DFT results

| formula | symmetry | case | method | remark | result | experimental value |
|---|---|---|---|---|---|---|
| D022 Pd₃V | #139 | +2.4% isotropic strain within the (001) plane | PET-OMat-S (machine-learned potential) | - | volume 15 Å³/atom | unstrained Pd3V (I4/mmm): volume 14.34 Å³/atom (diffraction) |
| rhombohedral ZnPbSeTe | #160 | - | DFT-HSE06 | - | calculated band gap 0.0 eV | - |
| SnGeSi2O8 | Pmmm | - | DFT (LDA) | - | hole mass (harmonic mean over directions) 1.308 m_e | - |
| cubic lead iron tantalate | #225 | FM | DFT-PBEsol | - | net moment 0.1 μB/atom | - |
| orthorhombic SnNb₃S₈ | #44 | - | rev-vdW-DF2 | - | volume 20 Å³/atom | - |
| monoclinic AlGaInAs₃ | #8 | - | MACE-MPA-0 (machine-learned potential) | - | volume 26 Å³/atom | - |
| monoclinic PtHfTe₄ | #10 | - | SCAN | - | density of states within about 0.2 eV of the Fermi level 0.300 states/eV per atom | - |
| orthorhombic Y₂LuN₃ | #71 | lattice parameters set to LuSc₂N₃ values | DFT-PBE | - | density of states within about 0.2 eV of the Fermi level 0.040 states/eV per atom | - |
| CdMn2ZnSe4 | Pm | +3% biaxial strain in the (100) plane, other dimensions held | MACE-MPA-0 (machine-learned potential) | - | energy relative to the unstrained cell 14.71 meV/atom; mean in-plane stress, positive in tension 2.829 GPa | - |
| cubic zinc(II) sulfide | - | -1.5% isotropic strain within the (001) plane | DFT-PBE | - | energy relative to the unstrained cell 3.295 meV/atom; mean in-plane stress, positive in tension -1.405 GPa | - |
| trigonal GaIn₂S₃ | #164 | - | DFT-PBEsol | doubtful | density of states within about 0.2 eV of the Fermi level 0.365 states/eV per atom | - |
| zinc-blende AlP | F-43m | -1.2% biaxial strain in the (110) plane | GFN1-xTB (tight binding) | - | lowest optical phonon at the zone centre (negative if imaginary) 374.0 cm⁻¹ | - |